We ran DFT-PBEsol on InGa4PBi4 [R3m] and found that its lowest zone-center optical phonon frequency (negative if imaginary) is 20.13 cm^-1.
When Pb5SSe4 [I4/mmm] is calculated with DFT-r2SCAN, the atomic volume is 28.9 Å³ per atom.
We ran r²SCAN+SOC on WNb2Mo3 [P4/mmm] and found that its atomic volume is 16.4 Å³ per atom.
We ran DFT-r2SCAN on CuSi2P3 [Imm2] (at a pressure of 3 GPa) and found that its lowest zone-center optical phonon frequency (negative if imaginary) is 94.12 cm^-1, its lattice thermal conductivity (κxx + κyy + κzz)/3 at room temperature is 33.16 W/(m K) and its isotropic average of the lattice thermal conductivity tensor at room temperature in the absence of isotopic disorder is 33.74 W/(m K).
We ran AM05 on GeSi6C [R3m] (+2.4% uniaxial deformation along [1-100]) and found that its theoretical Eg is 0.00 eV.
We ran revTPSS on Al5Si [P-62m] and found that its theoretical Eg is 0.00 eV.
When Co2Ag3 [R-3m] is calculated with r²SCAN+rVV10, the atomic volume is 14.7 Å³ per atom.
We ran MACE-MPA-0 (machine-learned potential) on LiNbO3-type ZnTiO3 [R3c] (-3% isotropic strain within the (0001) plane) and found that its atomic volume is 10.3 Å³ per atom.
We ran MEAM (force field) on L12 FePd3 (at a pressure of 2.5 GPa) and found that its lowest zone-center optical phonon frequency (negative if imaginary) is 127.2 cm^-1.
When HfSi [Cmcm] is calculated with rSCAN, the density of electronic states g(E) within roughly 0.2 eV on either side of the Fermi level is 0.244 states/eV per atom and the mean magnitude of the group velocity on the Fermi surface is 5.516 10⁵ m/s.
We ran DFT-r2SCAN on wurtz-stannite Ag2CdSiS4 (-1.2% isotropic strain within the (010) plane) and found that its theoretical lowest direct band-gap energy E_dir is 1.530 eV. In experiments on unstrained Ag2CdSiS4 (Pmn21), the band gap is 2.56 eV (powder, diffuse reflectance).
When SnBi2Se2Te2 [R3m] is calculated with optB86b-vdW, the atomic volume is 31.2 Å³ per atom.
When ScSb [P6_3/mmc] is calculated with DFT-r2SCAN, the density is 4.410 g/cc, the mean nearest-neighbour distance is 2.887 Å, the cell length a is 5.001 Å, the c-axis lattice parameter is 5.796 Å and the average nearest-neighbor distance at the 4-coordinate Sc site is 2.890 Å.
When Zn4As2IBr [I-4] is calculated with DFT-HSE06, the theoretical lowest direct band-gap energy E_dir is 2.200 eV.
When Ba3PtN [Pm-3m] is calculated with PET-OMAD-S (machine-learned potential), the E_form is -0.32 eV atom⁻¹.
We ran DFT-PBEsol on YCrF6 [R-3] (using the BiCrF6 cell parameters) and found that its net magnetic moment μ is 0.38 μB/atom.
We ran optB88-vdW+U on ilmenite-type MnNiO3 [R-3] (-3% isotropic strain within the (0001) plane) and found that its highest spin magnetic moment among all atomic sites is 2.861 Bohr magnetons. Measurements on unstrained MnNiO3 (R-3) find an ordered moment of 2.2 μB (for Mn, neutron diffraction).
When MgY3O [Pmmm] is calculated with DFT-r2SCAN, the bulk resistivity at room temperature is 38.7 μΩ·cm.
We ran PET-OMAD-S+D3(BJ) (machine-learned potential) on Ga2AlNP2 [Imm2] and found that its isotropic shear modulus μ (Hill approximation) is 57.48 GPa, its E_VRH is 147.2 GPa, its Hill-averaged Poisson ratio is 0.280, its empirical Vickers hardness estimate is 8.680 GPa, its longitudinal acoustic velocity (polycrystalline average) is 6.739 km/s and its S-wave velocity of the polycrystalline material is 3.724 km/s.
When Mg4NiRh [Cmmm] (-3% isotropic strain within the (010) plane) is calculated with DFT-r2SCAN, the cell length a is 4.226 Å, the b-axis length is 10.29 Å, the c-axis lattice parameter is 4.437 Å, the density is 4.453 g/cc, the mean nearest-neighbour distance is 2.580 Å and the shortest bond length from Rh to its first coordination sphere is 2.587 Å.
When Ti3MoAl2 [P4/mmm] is calculated with DFT-HSE06 (remark: doubtful: it includes the strain energy of another functional's geometry), the E_form is -0.38 eV atom⁻¹.
When InGaSeTe [P3m1] (-1% biaxial strain in the (0001) plane) is calculated with MACE-MPA-0+D3(BJ) (machine-learned potential), the atomic volume is 29.3 Å³ per atom.
We ran MACE-MPA-0 (machine-learned potential) on thortveitite-type In2Ge2O7 and found that its atomic volume is 13.5 Å³ per atom. Experimentally, it has a volume of 12.73 Å³/atom (300 K, diffraction).
We ran DFT (LDA) on Rb2Pb2S3 [C2/m] and found that its direction-averaged hole mass mh (harmonic mean) is 1.041 m0, its isotropic shear modulus μ (Hill approximation) is 11.00 GPa, its E_VRH is 27.14 GPa, its highest Γ-point phonon frequency of the simulation cell is 270.7 cm^-1, its Hill-averaged Poisson ratio is 0.234 and its longitudinal acoustic velocity (polycrystalline average) is 2.413 km/s.
When NiO [Fm-3m] is calculated with sX-LDA (remark: not the ground state), the net magnetic moment μ is 1.00 μB/atom.
We ran mBEEF on RhPtAl2 [Pmmm] and found that its E_form is -1.22 eV atom⁻¹.
When SrNbP2O8 [C2/m] is calculated with SevenNet-0 (machine-learned potential) (remark: without LO-TO splitting), the highest optical phonon frequency at Γ is 1104 cm^-1.
When B3 MgSe (+2.25% isotropic strain within the (111) plane) is calculated with M11-L, the theoretical Eg is 3.18 eV. Experimentally, unstrained MgSe (zinc blende, F-43m) has a band gap of 4.05 eV (300 K).
We ran r²SCAN+SOC on KCuS [Pnma] and found that its conduction-band effective mass is 0.51 m0.
When CoGa2Se4 [I-42m] (+1.5% isotropic strain within the (001) plane) is calculated with r²SCAN+rVV10, the theoretical Eg is 1.16 eV.
We ran DFT-r2SCAN on Au2C [P63/mmc] and found that its atomic volume is 14.6 Å³ per atom.
When NaGaO2 [R-3m] (+1% isotropic strain within the (0001) plane) is calculated with DD-RSH-CAM, the theoretical Eg is 6.75 eV.